First-principles data

1. Pb$_{4}$CGe$_{3}$ (No. 115): PET-OMat-S (machine-learned potential) formation energy 0.6 eV per atom
2. CoPd$_{3}$Si$_{8}$ (No. 221): r2SCAN formation energy -0.2 eV per atom
3. PtCu$_{3}$ (No. 166): LDA (remark: doubtful: it includes the strain energy of another functional's geometry) formation energy 0.0 eV per atom [experiment: PtCu3 (Pm-3m): formation enthalpy -43.19 kJ/mol (powder, direct synthesis calorimetry)]
4. Ir$_{7}$Rh (No. 225): WC (remark: doubtful: it includes the strain energy of another functional's geometry) formation energy 0.0 eV per atom
5. CuAlSnTe4 (I-4): MACE-MPA-0 (machine-learned potential) formation energy -0.3 eV per atom
6. WMoRuPt (No. 47): MS2 (remark: doubtful: it includes the strain energy of another functional's geometry) formation energy -0.2 eV per atom
7. TiZr2S3Se3 (P3m1): LAK (remark: doubtful: it includes the strain energy of another functional's geometry) formation energy -1.5 eV per atom
8. PtAlO$_{4}$ (No. 65): MS0 formation energy -1.7 eV per atom
9. Hf$_{2}$MoPd (No. 225): RPA@r2SCAN formation energy -0.4 eV per atom
10. Ag$_{2}$MgZnAs$_{2}$ (No. 115): PBEsol formation energy -0.1 eV per atom
11. GeSnSSe (R-3m): r2SCAN formation energy -0.3 eV per atom
12. ZrTi$_{2}$Co$_{6}$Sn$_{3}$ (No. 71): PBEsol formation energy -0.4 eV per atom
13. Cd4Mg2STe5 (P3m1): LDA formation energy -0.6 eV per atom
14. Ca$_{3}$Cu$_{2}$ (No. 164): PET-MAD-S 1.6 (machine-learned potential) formation energy 0.0 eV per atom
15. RhAsSe (No. 198): SevenNet-l3i5+D3(BJ) (machine-learned potential) formation energy -0.6 eV per atom
16. VSn (No. 198): PET-OMAD-S (machine-learned potential) formation energy 0.0 eV per atom
17. tantalum diarsenide (TaAs$_{2}$) (No. 181): PET-MAD-S 1.6 (machine-learned potential) formation energy -0.1 eV per atom
18. Au$_{3}$Cu$_{2}$Sn (No. 155): PET-OMat-S (machine-learned potential) formation energy 0.0 eV per atom
19. YZr$_{3}$ (No. 25): LDA (remark: doubtful: it includes the strain energy of another functional's geometry) formation energy 0.1 eV per atom
20. Ta$_{2}$Rh$_{2}$In (No. 139): r2SCAN formation energy -0.5 eV per atom
21. bixbyite indium sesquioxide: r2SCAN formation energy -1.8 eV per atom [experiment: formation enthalpy -930.9 kJ/mol (298 K)]
22. Mn$_{3}$Fe$_{5}$ (No. 155): PBEsol (remark: doubtful: the cell isn't fully relaxed) formation energy 0.1 eV per atom
23. MgInAlSe4 (I-4): BLYP formation energy -1.1 eV per atom
24. Ni6Ga4AlIn (I4/mmm): r2SCAN+rVV10 formation energy -0.4 eV per atom
25. PdGa$_{2}$ (No. 140): PET-MAD-S 1.6 (machine-learned potential) formation energy -0.4 eV per atom
26. AgGaSi$_{5}$ (No. 123): LDA (remark: doubtful: it includes the strain energy of another functional's geometry) formation energy 0.5 eV per atom
27. CrIr$_{3}$ (No. 10): PBEsol (remark: not the ground state; doubtful: it relaxed to a cell whose proportions differ from the given one's by over 8%) formation energy -0.1 eV per atom
28. Zr$_{2}$Si$_{2}$TeSe (No. 99): LAK (remark: doubtful: it includes the strain energy of another functional's geometry) formation energy -0.9 eV per atom
29. AgCdICl$_{2}$ (No. 8): LDA formation energy -0.9 eV per atom
30. Ta$_{2}$NbWSe$_{6}$ (No. 146): r2SCAN (remark: doubtful: it relaxed to a cell whose proportions differ from the given one's by over 8%) formation energy -0.6 eV per atom
31. NiAu$_{2}$Zn$_{3}$ (No. 123): WC formation energy -0.3 eV per atom
32. Pb$_{4}$Cu$_{2}$SeTe$_{5}$ (No. 156): LDA (remark: doubtful: it includes the strain energy of another functional's geometry) formation energy -0.2 eV per atom